Calculated properties

formula; space group; case; method; remark; result; measured
trigonal In3GaP4; P3m1; -; PET-OMat-S (machine-learned potential); -; "κl,avg (300 K) 34.16 W/(m·K); κ_lat ⊥ c at 300 K 35.43 W/(m·K); lattice thermal conductivity in the c direction at 300 K 31.64 W/(m·K); isotopically pure lattice thermal conductivity κ_pure at 300 K, averaged over x, y and z 34.53 W/(m·K)"; -
beta-PbO2; -; -0.75% [100] uniaxial strain; MACE-MPA-0 (machine-learned potential); without LO-TO splitting; highest Γ-point phonon frequency 601 1/cm; unstrained PbO2 (P42/mnm): highest zone-centre phonon 653 cm⁻¹ (Raman)